2H-AgGaO2, -2.4% biaxial strain in the (0001) plane | GW (G0W0 from PBE) | theoretical E_gap: 1.64 eV [expt.: unstrained AgGaO2 (β, cristobalite type): band gap = 2.18 eV]
C3Si2 in R3m | PBE | theoretical E_gap: 0.30 eV
TaSbO5 in Pm, +1.6% biaxial strain in the (100) plane, other dimensions held | HSE06@PBE | theoretical E_gap: 2.83 eV
LaLuO3 in P3m1 | HSE03 | theoretical E_gap: 5.45 eV [expt.: LaLuO3 (Pnma): optical gap = 5.6 eV (at an unstated temperature, on a single crystal)]
hexagonal BN, -1% biaxial strain in the (0001) plane | GW (G0W0 from PBE) | theoretical E_gap: 5.01 eV [expt.: unstrained BN (hexagonal, P63/mmc): band gap = 6.4 eV (approximate)]
MoReTe4 in P-6m2, at 2 GPa | SCAN | theoretical E_gap: 0.00 eV
ilmenite-type NaBiO3 | PBEsol | theoretical E_gap: 1.23 eV [expt.: band gap = 2.53 eV]
ordered Hf0.5Zr0.5O2 in I4_1/a | PBEsol | theoretical E_gap: 4.26 eV
ordered Hf0.5Ti0.5S0.5Se1.5 in P3m1, at 3 GPa | PBE | theoretical E_gap: 0.00 eV
Pb2HfTiO6 in R3m | PBEsol | theoretical E_gap: 2.55 eV
ordered In0.5Ga0.25Al0.25N in Pm | GW (G0W0 from PBE) | theoretical E_gap: 1.67 eV
Fe2ZrSi2 in I4/mmm, +2.4% biaxial strain in the (001) plane | LDA | theoretical E_gap: 0.00 eV
NaAlSi2O6 jadeite | PBEsol | theoretical E_gap: 5.28 eV
α-BeCl2 in Ibam, +3% uniaxial strain along [001] | PBE0@PBE | theoretical E_gap: 8.64 eV
α-cristobalite-like CO2 | HSE06@PBE | theoretical E_gap: 9.02 eV
TlIn in R-3m | r2SCAN+rVV10 | theoretical E_gap: 0.00 eV [expt.: TlIn (phase not stated): band gap = 0 eV (a metal, no gap)]
ordered AlP0.5As0.5 in Pmn2_1 | GW (G0W0 from PBE) | theoretical E_gap: 2.42 eV
LaAl2BO6 in R32 | vdW-DF-C09 | theoretical E_gap: 2.76 eV
La3NbO7 in Cmcm, +2.4% uniaxial strain along [100], other dimensions held | HSE06@PBE | theoretical E_gap: 4.85 eV [expt.: unstrained La3NbO7 (phase not stated): band gap = 3.9 eV (powder)]
TiGeO4 in P-42_1m, -2.25% biaxial strain in the (001) plane | RPBE | theoretical E_gap: 1.60 eV
TaMoS2Se2 in P3m1, +3% biaxial strain in the (0001) plane, other dimensions held | rev-vdW-DF2 | theoretical E_gap: 0.00 eV
4H-ZnSe in P6_3mc | PBEsol | theoretical E_gap: 1.26 eV [expt.: ZnSe (F-43m): band gap = 2.58 eV (298 K, direct)]
B3NP2 in P3m1, +1.5% uniaxial strain along [11-20] | PBE | theoretical E_gap: 0.40 eV
diamond cubic Si | LDA | theoretical E_gap: 0.45 eV [expt.: band gap = 1.1 eV (crystalline)]